{"formula": "ZrTiMn4", "sg": "P63mc", "xc": "PBEsol", "shear modulus [GPa]": 51, "Young's modulus [GPa]": 142}
{"formula": "InRuO4", "sg": "I41md", "xc": "r2SCAN", "bulk modulus [GPa]": 198}
{"formula": "Al4GeC2", "sg": "Pnma", "xc": "r2SCAN", "density [g/cm³]": 3.21, "energy above competing phases [meV/atom]": 42, "cohesive energy [eV/atom]": 4.89}
{"formula": "RuIrO3", "sg": "Pm", "xc": "r2SCAN", "volume [Å³ per atom]": 11.1}
{"formula": "Na2CdSiO4", "sg": "I-42m", "xc": "r2SCAN", "shear modulus [GPa]": 31, "Young's modulus [GPa]": 82}
{"formula": "Fe4O5", "sg": "C2", "xc": "r2SCAN+U", "bulk modulus [GPa]": 112, "measured": "Fe4O5 (high-pressure Fe4O5, Cmcm): bulk modulus = 188 GPa (powder, 300 K, synchrotron XRD in diamond-anvil cell)"}
{"formula": "K2NaSbCl6", "sg": "P21/c", "case": "(10-2) surface plane", "xc": "r2SCAN", "surface energy [J/m²]": 0.23}
{"formula": "Cs3MgCo2FeO8", "sg": "P-4", "xc": "HSE06", "formation energy [eV per atom]": -1.53}
{"formula": "In2VAsSe6", "sg": "P21/m", "xc": "r2SCAN+rVV10", "density [g/cm³]": 5.57, "energy above competing phases [meV/atom]": 22, "cohesive energy [eV/atom]": 3.55, "states at Fermi level [per eV per atom]": 0.09}
{"formula": "V3PdSb3", "sg": "P3112", "xc": "PET-OMat, harmonic, on a structure that the potential relaxed and DFT didn't", "lowest optical phonon at Γ (negative if imaginary) by a learned potential [cm⁻¹]": 41, "highest phonon at Γ without the LO shift by a learned potential [cm⁻¹]": 287, "lowest phonon among the waves that double the cell (negative if imaginary) by a learned potential [cm⁻¹]": 24, "most imaginary phonon (negative, or 0 if there is none) by a learned potential [cm⁻¹]": 0, "top of the phonon spectrum by a learned potential [cm⁻¹]": 289, "mean phonon frequency by a learned potential [cm⁻¹]": 149}
{"formula": "Tl2BaGeTe4", "sg": "P-421c", "case": "(210) surface", "xc": "r2SCAN", "remark": "perhaps lowered by a distortion", "surface energy [J/m²]": 0.22}
{"formula": "AlMo3N5", "sg": "C2221", "xc": "r2SCAN", "volume [Å³ per atom]": 10.1}
{"formula": "ZnPdScF7", "sg": "P21/c", "xc": "r2SCAN", "density [g/cm³]": 4.93, "cohesive energy [eV/atom]": 4.45}
{"formula": "Ga6B", "sg": "C2/m", "xc": "r2SCAN", "volume [Å³ per atom]": 18.5}
{"formula": "Bi2NiTcO6", "sg": "R3", "xc": "r2SCAN+rVV10", "bulk modulus [GPa]": 132}
{"formula": "Mg4V3O7", "sg": "I4/mmm", "xc": "r2SCAN+U", "shear modulus [GPa]": 122, "Young's modulus [GPa]": 297}
{"formula": "W9O3N13", "sg": "Cm", "xc": "HSE06", "largest atomic moment [μB]": 0.38, "magnetisation [T]": 0.05, "lead of parallel spins over the best other order [meV per magnetic atom]": 0.0}
{"formula": "Fe4Al9", "sg": "P4/mmm", "xc": "r2SCAN", "shear modulus [GPa]": 65, "Young's modulus [GPa]": 162}
{"formula": "Na2OsNbO6", "sg": "P21/c", "xc": "HSE06", "formation energy [eV per atom]": -1.93}
{"formula": "dimolybdenum carbide", "sg": "P-31m", "xc": "r2SCAN", "calculated band gap [eV]": 0.00, "measured": "MoC0.5 (alloy, β, hexagonal, P63/mmc): band gap = 0 eV (a metal, no gap)"}
{"formula": "BaNi2TiO6", "sg": "C2/m", "xc": "r2SCAN+U", "largest atomic moment [μB]": 1.72, "magnetisation [T]": 0.05, "size of the spin polarisation at Fermi level [%]": 100, "lead of parallel spins over the best other order [meV per magnetic atom]": -36}
{"formula": "Mn3MoN4", "sg": "Pmn21", "xc": "r2SCAN", "lead of the best altermagnetic order over the best other [meV per magnetic atom]": -33.1}
{"formula": "AgCu2PO4", "sg": "P2/c", "xc": "r2SCAN+rVV10", "calculated least direct gap [eV]": 1.45}
{"formula": "LaMgSi2", "sg": "P-3m1", "xc": "r2SCAN", "bulk modulus [GPa]": 65}